BaAgAl6 (P4/mmm); DFT (PBEsol); mean atomic volume: 21.1 A^3/atom
Ta3MoO8 (I4/mmm); SevenNet-l3i5 (machine-learned potential) (remark: doubtful: the cell's symmetry or starting geometry may have kept it from a lower structure); mean atomic volume: 10.7 A^3/atom
SrLaPt2P2 (P-3m1), +1% biaxial strain in the (0001) plane; PET-OMat-S (machine-learned potential); elastic strain energy: 2.768 meV atom⁻¹; mean in-plane stress (negative in compression): 1.980 GPa
Na2MgHgF6 (R3); DFT (PBEsol); computed direct gap Eg,dir: 2.608 eV
BaCaPt (P4/nmm); SOGGA; Voigt–Reuss–Hill shear modulus: 14.21 GPa; E_VRH: 37.91 GPa; elastic tensor component C11: 57.21 GPa; elastic tensor component C12: 22.56 GPa; elastic tensor component C13: 32.20 GPa; elastic tensor component C33: 54.45 GPa
HgGaAlSe3Te (P1); r2SCAN meta-GGA; reciprocal of the direction-averaged inverse hole effective mass: 0.351 m₀
Sr2HfPtO6 (Fm-3m); DFT (PBEsol); median photon energy of the optical transitions: 7.032 eV
TaCoCu2Al4 (P4/mmm); DFT (PBEsol); total magnetic moment per atom: 0.05 Bohr magnetons per atom
C4H3F2N (Pbca), at 2 GPa; GW (G0W0 from r2SCAN); computed direct gap Eg,dir: 5.912 eV
NiAu4 (Immm), on the lattice of PdAu4; HSE06 hybrid DFT; density of states within about 0.2 eV of the Fermi energy: 0.392 states/eV per atom
MnPdSeS3 (Cm), +1.6% uniaxial strain along [010], other dimensions held; r2SCAN+rVV10; total magnetic moment per atom: 0.49 Bohr magnetons per atom
C6H3F3 (C2/c), at 4.5 GPa; SevenNet-l3i5+D3(BJ) (machine-learned potential) (remark: doubtful: it relaxed to a cell whose proportions differ from the given one's by over 8%; without LO-TO splitting); top zone-centre optical mode: 3286 cm-1
CrPt5 (P4/mmm); DFT (PBEsol); local orbital moment on the most magnetic species: 0.010 μB; VRH Poisson's ratio: 0.344; longitudinal sound velocity vl (polycrystalline): 4.610 km/s; polycrystalline transverse sound velocity: 2.246 km/s; Debye temperature ΘD from the average sound velocity: 309.0 K
orthorhombic La2CuO4; PET-MAD-S 1.6 (machine-learned potential); mean atomic volume: 13.5 A^3/atom; vs experimental value: volume 13.63 Å³/atom (diffraction)
LaAsO4 (I41/amd), on the lattice of LaVO4; MACE-MPA-0 (machine-learned potential); elastic tensor component C44: 38.98 GPa; VRH Poisson's ratio: 0.343; longitudinal sound velocity vl (polycrystalline): 5.511 km/s; polycrystalline transverse sound velocity: 2.693 km/s; Debye temperature ΘD from the average sound velocity: 360.4 K
Ba2Pd2Ag (C2/c), on the lattice of Sr2Pd2Ag; HSE06 hybrid DFT; density of states within about 0.2 eV of the Fermi energy: 0.358 states/eV per atom
In5Al3P4Sb4 (R3m); r2SCAN meta-GGA; mean atomic volume: 28.2 A^3/atom
1T-VS2 (P-3m1), at 3 GPa; HSE06+D3(BJ); density of states within about 0.2 eV of the Fermi energy: 0.456 states/eV per atom
TiWInC (P63mc); DFT (PBEsol); ΔEf: -0.41 eV/atom
PdGa2F8 (C2/m), at 2 GPa; HSE06 hybrid DFT; computed bandgap energy: 2.78 eV
scheelite-type CeVO4; r2SCAN meta-GGA; total magnetic moment per atom: 0.17 Bohr magnetons per atom
Pt3Ag5 (Cmmm); WC (remark: doubtful: it includes the strain energy of another functional's geometry); structural energy difference relative to the R-3m form: 50.25 meV atom⁻¹
CrPd12Zn3 (P4/mmm); DFT (PBEsol); ΔEf: -0.24 eV/atom
AgZrPO5 (C2/c); PBEsol+U; computed direct gap Eg,dir: 2.981 eV